Q: What does r2SCAN give for ordered WTaS₁.₅Te₂Se₀.₅ (P3m1) (remark: doubtful: it includes the strain energy of another functional's geometry)?
A: The energy relative to the composition-weighted average of W₂Ta₂S₃Se₅ and W₂Ta₂S₃Te₅ in their P3m1 forms is 15.51 meV/atom.

Task: estimate the MACE-MPA-0 (machine-learned potential) result for ruthenium(IV) oxide (P4₂/mnm).
Answer: volume per atom 11.0 Å3/atom
As measured, RuO2 (P42/mnm) has a volume of 10.45 Å³/atom (diffraction).

Q: What does MACE-MPA-0+D3(BJ) (machine-learned potential) give for Ga6As5N (P31m)?
A: The bulk modulus B0 is 69 GPa.

Task: estimate the SCC-DFTB (tight binding) result for the (0001) face of 4H-silver (d_slab = 7.1 Å).
Answer: E_surf 1.08 J/m^2
When Ag (Fm-3m) is measured, the mean surface energy is 1.14 J/m² (crystal-vapour).